DFT results

Compound; Symmetry; System; Functional; Remark; Result; lab value
C10H10Br6IN2P; C2/m; -; r2SCAN+D4; doubtful; mh* (harmonic average over directions) 1.411 m₀; -
Hf4AuGeC2; P-6m2; +3% biaxial strain in the (0001) plane; DFT (r2SCAN); -; "a 3.392 angstrom; length of lattice vector c 13.42 angstrom; density 12.52 g/cm^3; mean nearest-neighbor separation 2.456 angstrom; d_min(C–first shell) 2.304 angstrom; distance from carbon to the furthest atom in its first coordination sphere 2.339 angstrom"; -
ZnMg2O3; P-3m1; -; DFT (r2SCAN); -; ΔEf -2.55 eV/atom; -
BaP2O4H4; Ccce; -; rev-vdW-DF2; -; mh* (harmonic average over directions) 1.508 m₀; -
CuY4O7; C2/m; -; DFT (LDA); -; density of states N(E) averaged over approximately EF ± 0.4 eV 0.065 states/eV per atom; -
Sn4Pd; Ccce; under biaxial strain of +3% in the (001) plane, other dimensions fixed; DFT-PBEsol; doubtful; "density of states N(E) averaged over approximately EF ± 0.2 eV 0.423 states/eV per atom; strain energy 17.87 meV per atom"; -
HfCo2NiSi5; P3m1; +0.8% uniaxial strain along [0001]; DFT-PBEsol; -; "density of states N(E) averaged over approximately EF ± 0.2 eV 0.390 states/eV per atom; strain energy 0.333 meV per atom; σ (uniaxial, tension positive) 1.301 GPa"; -
In3VO6; R3; alternating spin-up and spin-down (10-10) planes; mBEEF; doubtful: it includes the strain energy of another functional's geometry; relative energy vs. FM start -42.25 meV per V atom; -
Ru5Mo2Ti3; P4/mmm; -; OFR2; doubtful: it includes the strain energy of another functional's geometry; ΔEf -0.36 eV/atom; -
Mn2VGe; P4/mmm; (100) biaxial strain, ε = -2.4%; PBEsol+DMFT; -; "highest long-lived on-site d-electron moment in the paramagnetic (PM) phase 0.480 μ_B; maximum instantaneous local moment of a d shell 1.933 μ_B; quasiparticle mass enhancement factor m*/mb 1.585"; -
TiZrSrBaO6; F-43m; uniaxial [001] strain of +4.5%; PBEsol+U; -; average volume per atom 13.7 Å3/atom; -
CuAl2-type FeGe2; -; -; LAK; -; "density of states N(E) averaged over approximately EF ± 0.2 eV 0.365 states/eV per atom; electron spin polarization in an energy window around EF 9.76 %; largest atomic spin magnetic moment 2.509 μ_B"; ordered moment = 1 μB (for Fe, 4.2 K, approximate)
Au3Cu; Pm-3m; -; rMS-RPBEl; -; average volume per atom 15.8 Å3/atom; volume = 15.76 Å³/atom (diffraction)
Nb2Y2SiO9; C2/m; -; DFT-PBEsol; -; average volume per atom 12.0 Å3/atom; -
Bi2SnCd; Fm-3m; under 3 GPa; DFT (r2SCAN); -; "density of states N(E) averaged over approximately EF ± 0.2 eV 0.528 states/eV per atom; Fermi velocity averaged over the Fermi surface 9.334 10⁵ m/s"; -
GaHg2CuTe4; I-42m; -; DFT (r2SCAN); -; "a 6.257 angstrom; length of lattice vector c 12.76 angstrom; density 6.946 g/cm^3; mean nearest-neighbor separation 2.664 angstrom"; -
PtMn5; Cmmm; -; mTASK; -; total magnetic moment per atom 0.00 μB/atom; -
PtHfSr2O6; Fm-3m; under 10 GPa; DFT (r2SCAN); doubtful; mh* (harmonic average over directions) 1.585 m₀; -
GaB4AsSb4; Cm; -; MACE-MPA-0 (machine-learned potential); -; bulk elastic modulus 93 GPa; -
chalcopyrite CdGeP2; I-42d; (110) biaxial strain, ε = +2.4%; LAK; -; average volume per atom 24.3 Å3/atom; unstrained CdGeP2 (I-42d): volume = 22.15 Å³/atom (diffraction)
RuLaSbO6; P312; -; vdW-DF-cx; -; largest atomic spin magnetic moment 1.406 μ_B; -
Pt2MoSe3Te3; P3m1; -; DFT (r2SCAN); doubtful: it includes the strain energy of another functional's geometry; ΔEf -0.30 eV/atom; -
RbKC2O2; Cmcm; +3% uniaxial strain along [010]; PBEsol+D3(BJ); doubtful; mh* (harmonic average over directions) 2.741 m₀; -
CBr3F3Ge; C2/m; -; rVV10; -; average volume per atom 23.7 Å3/atom; -
cubic Laves phase Mn2U; -; -; optPBE-vdW; doubtful; "density of states N(E) averaged over approximately EF ± 0.2 eV 1.827 states/eV per atom; electron spin polarization in an energy window around EF 4.29 %; largest atomic spin magnetic moment 1.191 μ_B"; -
IrV5Si2; P-4m2; -; DFT-PBEsol; -; density of states N(E) averaged over approximately EF ± 0.2 eV 0.648 states/eV per atom; -
MnSe; P-3m1; +1% biaxial strain in the (0001) plane; rev-vdW-DF2; -; "largest atomic spin magnetic moment 3.700 μ_B; median energy of optical transitions 3.014 eV; strain energy 0.987 meV per atom; average in-plane stress (tensile positive) 0.752 GPa"; -
La3CuPbS7; P63; -; hybrid DFT (HSE06); -; bulk elastic modulus 47 GPa; -
TaNbN2; Pmma; -; HSEsol+SOC; -; density of states N(E) averaged over approximately EF ± 0.2 eV 0.122 states/eV per atom; -
LiNaFr2Se2; P-4m2; +3% strain along [100], no Poisson relaxation; DFT (r2SCAN); -; "onset of the high-absorption region (α ≥ 10/μm) 3.474 eV; reflectance (589 nm) 14.67 %; real part of the complex refractive index at 589 nm 2.242; 589 nm extinction coefficient 0.000; real part of the complex refractive index at 193 nm 1.592; 193 nm extinction coefficient 1.226"; -
MgMn2SeTe2; Immm; -; MVS; not the ground state; "density of states N(E) averaged over approximately EF ± 0.2 eV 0.029 states/eV per atom; electron spin polarization in an energy window around EF 15.97 %; largest atomic spin magnetic moment 4.459 μ_B"; -
ordered NaBr0.5I0.5; Imma; -; hybrid DFT (HSE06); -; calculated energy band gap 4.52 eV; -